We ran DFT-PBEsol on lithium fluoride in Fm3̄m (at 5 GPa) and found that its cell volume per atom is 7.6 Å^3/atom. Measurements on LiF (Fm-3m) at ambient pressure find a volume of 8.17 Å³/atom (diffraction).
When ordered Si₀.₅Sn₀.₅ in Imm2 is calculated with DFT-PBEsol, the cell volume per atom is 28.3 Å^3/atom.
When BeZn3Te4 in P-43m is calculated with DFT-PBEsol, the cell volume per atom is 26.4 Å^3/atom.
We ran GFN1-xTB (tight binding) on ordered Ga₀.₅Al₀.₅P in P4̄m2 (+2% biaxial strain in the (001) plane) and found that its cell volume per atom is 22.3 Å^3/atom.